According to HISS, AuLiY (Cm, no. 8) has an atomic volume of 21 Å^3/atom. According to GGA-PBEsol, BiCu₂LaO₂Se₂ (P4mm, no. 99) (+1.5% biaxial strain parallel to (100), zero out-of-plane strain) has a wavenumber of the lowest-lying optical phonon at the Brillouin zone centre (negative if imaginary) of 39.34 cm-1. At the PET-MAD-S 1.6 (machine-learned potential) level, HfNbSi4C6 (Cm) shows a wavenumber of the lowest-lying optical phonon at the Brillouin zone centre (negative if imaginary) of 134.6 cm-1. According to PET-MAD-S 1.6 (machine-learned potential), S₅Sc₈Se₇ (C2, no. 5) has an E_f of -2.1 eV atom⁻¹. At the SevenNet-0+D3(BJ) (machine-learned potential) level, AsO₃Sc (R3m, no. 160) shows an isotropic shear modulus μ (Hill approximation) of 29.47 GPa, a VRH-averaged elastic modulus E of 79.62 GPa, an elastic modulus C11 of 165.9 GPa, an elastic modulus C12 of 99.53 GPa, an elastic modulus C13 of 54.31 GPa and an elastic modulus C33 of 100.7 GPa. At the vdW-DF3-opt2 level, GaGePt (F-43m, no. 216) (constrained to the CoGaGe lattice) shows an electronic density of states near the Fermi level (within about 0.2 eV) of 0.283 states/eV per atom and a Fermi velocity averaged over the Fermi surface of 10.23 10⁵ m/s. According to DFT-LDA, monoclinic diarsenic triselenide (P2₁/c, no. 14) (uniaxial [001] strain of -3%, laterally clamped) (remark: doubtful: it relaxed to a cell whose proportions differ from the given one's by over 8%) has an energy relative to the unstrained structure of 7.169 meV/atom and an axial stress under uniaxial loading (tensile positive) of -3.462 GPa. According to GGA-PBEsol, CaCl₃In (Cmcm, no. 63) has an E_f of -1.8 eV atom⁻¹. At the DSH level, ScGaAlN3 (P3m1) (+0.75% biaxial strain in the (0001) plane) shows a calculated minimum direct energy gap of 3.679 eV. According to r²SCAN, In3Ga3Sb2P4 (Cm) (+0.8% biaxial strain in the (001) plane) has a wavenumber of the lowest-lying optical phonon at the Brillouin zone centre (negative if imaginary) of 36.53 cm-1. According to HSE, AgCuZn₂ (Pmmn, no. 59) (remark: doubtful: it relaxed to a cell whose proportions differ from the given one's by over 8%) has an electronic density of states near the Fermi level (within about 0.4 eV) of 0.216 states/eV per atom and an ω_max(Γ) of the simulation cell of 194.6 cm-1. According to HSE, Be₄HgS₅ (I-4m2, no. 119) has a calculated minimum direct energy gap of 3.102 eV. According to CAM-B3LYP, SnSi3 (Pmmn) (-1.5% uniaxial strain along [010]) has a calculated E_gap of 3.4 eV. In the lab, SrTe (Fm-3m) shows a smallest direct gap of 3.6 eV (optical spectroscopy). At the evGW@r2SCAN level, B2 strontium monotelluride shows a calculated minimum direct energy gap of 1.794 eV. At the HSE level, AgInZr₂ (Cmmm, no. 65) shows a calculated E_gap of 0.0 eV. According to MACE-MPA-0 (machine-learned potential), AlGeRe₆ (Pm-3, no. 200) has a wavenumber of the lowest-lying optical phonon at the Brillouin zone centre (negative if imaginary) of -62.55 cm-1. As measured, unstrained BaTiO3 (P4mm) has a band gap of 3.05 eV (approximate value). At the r²SCAN level, rhombohedral barium metatitanate ((0001) biaxial strain, ε = +1.6%) shows a calculated E_gap of 3.0 eV. At the GGA-PBEsol level, TiZrIn (I4mm) (on the lattice of ScZrIn) shows a ρ0λ within the basal plane of 13.51 10⁻¹⁶ Ω m² and a ρλ along the c-axis of 23.24 10⁻¹⁶ Ω m². According to RPA@r2SCAN, LiMgRh₂ (Fm-3m, no. 225) has an E_f of -0.1 eV atom⁻¹. At the DFT-LDA level, Hf₂OSe (P6₃/mmc, no. 194) shows an electronic density of states near the Fermi level (within about 0.2 eV) of 0.299 states/eV per atom. According to r2SCAN+SOC, Tl4Au4Se2TeS (Imm2) has a hole eff. mass (directional harmonic avg.) of 0.568 m0. At the GGA-PBEsol level, Mo₄Nb₃W (P4/mmm, no. 123) shows an electron-phonon resistivity at 300 K of 5 micro-ohm cm. At the PET-OMat-S (machine-learned potential) level, GeNi₃ (P6₃/mmc, no. 194) (remark: without LO-TO splitting) shows a highest optical phonon frequency at Γ of 292 cm-1. According to r²SCAN, In₂LaO₆Sc (R-3, no. 148) (+0.8% axial strain in the [11-20] direction) has a mean strain normal to the load axis of -0.239 %.